At the r2SCAN level, cinnabar-type CdTe (P3121) (+0.5% uniaxial strain along [1-100]) shows a volume per atom of 31.5 Å3/atom. Experimentally, unstrained CdTe (F-43m) has a volume of 34.01 Å³/atom (diffraction).
At the PET-MAD-S 1.6 (machine-learned potential) level, Al5PSb4 (Imm2) (remark: without LO-TO splitting) shows a highest-frequency Γ mode without LO–TO splitting of 400 cm⁻¹.
At the rSCAN level, NbSeS4 (C2/c) (remark: doubtful: it includes the strain energy of another functional's geometry) shows an alloy formation enthalpy from the C2 parent compounds SeS₂ and NbS₂ of 122.3 meV per atom.
At the HSE06 level, CuAu-I ordered In₀.₅Ga₀.₅As shows a calculated E_g of 0.67 eV. In the lab, In0.5Ga0.5As (alloy, F-43m) shows a band gap of 0.72 eV (polycrystal, 300 K, direct, n = 5e16 to 2.5e18 cm-3, photoconductivity).
At the PBEsol level, PdCu₂In (P4/mmm) shows a formation energy from the elements of -0.20 eV per atom.
At the SevenNet-l3i5 (machine-learned potential) level, WRuIr₂ (Ama2) shows a formation energy from the elements of -0.29 eV per atom.
At the r2SCAN level, MgNbCu₄ (F4̄3m) shows a calculated E_g of 0.00 eV.
At the r2SCAN level, Sr₄SbAs₃H₄ (Cm) shows a direction-averaged hole mass m_h (harmonic mean) of 0.286 m_0, a Γ-point frequency of the computational cell's topmost phonon branch of 1994 cm⁻¹ and an alloy formation enthalpy from the P21/m parent compounds SrAsH and SrSbH of 12.02 meV per atom.
At the HSEsol level, Pt₂Au₃ (R3̄m) shows a volume per atom of 16.0 Å3/atom.
According to SG4, Ti₃Co₂Cu₃ (P6̄2m) has a volume per atom of 13.0 Å3/atom.
At the PET-OMat-S (machine-learned potential) level, Hf2ZrTi3N6 (C2/m) (remark: without LO-TO splitting) shows a highest-frequency Γ mode without LO–TO splitting of 550 cm⁻¹.
According to HSEsol+SOC, ordered GeS₀.₂Se₀.₆Te₀.₂ (R3m) (at 3 gigapascals) has a calculated min. direct gap of 0.423 eV.